Computed values

half-Heusler ZrPtSn by DD-r2SCANH with spin-orbit coupling -> DD-r²SCANH direct–fundamental gap difference E_g,dir − E_g 0.97 eV
Na3NbSbO2(PO4)3 (Cc) by BEEF-vdW -> ΔE_f -2.14 eV/atom
ZnBe4S5 (Cm, No. 8), temperature: 300, bands: hse06, carriers: holes, doping: 19 by strained cells' stresses (r2SCAN) -> longitudinal elastic constant c_l (input to AMSET) 173 GPa
HgZnI4 (P-4m2) by rev-vdW-DF2 -> volume 38.3 Å³/atom
NiPdInSb (P3m1) by r2SCAN -> ΔE_f -0.34 eV/atom
LiMgPtAl (F-43m, No. 216) by r2SCAN -> volume 14.9 Å³/atom
InSb by r2SCAN -> density 5.58 g/cc, E_compound − E_competing phases -233 meV/atom, atomization energy per atom 2.72 eV/atom, electronic DOS g(E_F) 0.00 per eV per atom; vs experiment: density = 5.775 g/cm³ (cubic, 300 K), cohesive energy = 523 kJ/mol
BaCu2Ge2 (I4/mmm, No. 139) by r2SCAN -> ΔE_f -0.34 eV/atom
BeAuScS3 (P-3m1, No. 164) by HSE06 -> calculated direct band gap 2.48 eV
M'-LuTaO4 by r2SCAN -> ε_∞ (r2SCAN) 4.40; vs experiment: electronic permittivity = 4.18 (M'-type fergusonite, P2/a, ceramic, 300 K, infrared reflectivity fit)
HoFeO3 perovskite by r2SCAN -> ΔE_f -2.85 eV/atom; vs experiment: formation enthalpy = -1364 kJ/mol (298.15 K, solid-state electrochemical cells and DSC)
BaPtAu2 (Cmcm, No. 63), wavelength: 633, thickness: 10 by PBE -> fraction of incident solar radiation absorbed by a flat surface 47 %, luminous transmittance in daylight (10 nm film) 35 %, bandwidth of hyperbolic dispersion 0.00 eV, reflectance difference between polarizations at 633 nm 13 points